compound	space group	system	theory	remark	top optical phonon [cm-1]	experimental value
HgAg2GeS3Te	Cm, monoclinic	(001) biaxial strain, ε = +3%	r2SCAN	without LO-TO splitting	351	-
KAuF6	R-3m	-	r2SCAN	without LO-TO splitting	625	-
ilmenite-type NbLiO3	R-3, rhombohedral	-	r2SCAN	without LO-TO splitting	790	highest zone-centre phonon 738 cm⁻¹ (powder, Raman scattering)
HfSTe	P63mc, hexagonal	-	rVV10	without LO-TO splitting	272	-
InAu	Pm-3m, cubic	-	LDA	without LO-TO splitting	89	-
HfMoS2Te2	P-6m2	-	rVV10	without LO-TO splitting	357	-
ordered Cs0.5KRb0.5AuP	Pm, monoclinic	(001) biaxial strain, ε = +1%	r2SCAN	without LO-TO splitting	305	-
ZnLi2Si	F-43m, cubic	-	PET-OMat-S (machine-learned potential)	without LO-TO splitting	393	-